{"compound": "Ni₄Mn", "space_group": "Immm", "measured": "Ni4Mn (alloy, Fm-3m): Young's modulus = 191 GPa (nanoindentation)", "method": "MEAM (force field)", "Hill-averaged shear modulus GH [GPa]": 76.46, "VRH-averaged elastic modulus E [GPa]": 200.8, "polycrystalline Poisson's ratio ν (Hill average)": 0.313, "polycrystalline longitudinal sound velocity [km s⁻¹]": 5.724, "transverse acoustic velocity vT in polycrystalline form [km s⁻¹]": 2.987, "Debye temperature from elastic constants [K]": 444.4}